Calculated properties

Q: What does PET-OMat-S (machine-learned potential) give for tetragonal lead titanium oxide ((001)-plane biaxial strain: +1.5%) (remark: doubtful: it relaxed to a cell whose proportions differ from the given one's by over 8%)?
A: The volume is 13.9 Å³/atom.
As measured, unstrained PbTiO3 (P4mm) has a volume of 12.62 Å³/atom (298 K, diffraction).

Task: estimate the PET-OMAD-S+D3(BJ) (machine-learned potential) result for In3GaSe4 (space group P3m1) (+2% biaxial strain in the (0001) plane).
Answer: energy relative to the unstrained cell 5.542 meV/atom and mean in-plane stress, positive in tension 1.612 GPa

Task: estimate the GFN1-xTB (tight binding) result for copper dichloride (CuCl2) (space group P2_1/c) (remark: doubtful: it relaxed to a cell whose proportions differ from the given one's by over 8%).
Answer: volume 19.6 Å³/atom
In the lab, CuCl2 (C2/m) shows a volume of 21.92 Å³/atom (diffraction).

Q: What does DFT-LDA give for CaPbPt3O8 (space group R3m)?
A: The formation energy is -1.38 eV/atom.

Q: What does SCAN give for GaAlNAs (space group P3m1) (remark: doubtful: it includes the strain energy of another functional's geometry)?
A: The formation energy is -0.41 eV/atom.

Q: What does HSE03 give for a sheet of Ga2SeS (+2% biaxial strain in its plane)?
A: The calculated band gap is 2.64 eV.

Q: What does MACE-MPA-0 (machine-learned potential) give for In3GaP4 (space group Amm2)?
A: The lowest optical phonon at the zone centre (negative if imaginary) is 57.68 cm⁻¹.

Task: estimate the DFT (PBEsol) result for HfZr2TaSi4 (space group Pmmm) (at 4.5 GPa).
Answer: lattice constant a 3.754 Å, lattice constant b 4.589 Å, lattice constant c 7.574 Å, density 8.326 g/cm³, mean distance to the nearest neighbour 2.651 Å and shortest distance from Zr to its first shell of neighbours 2.692 Å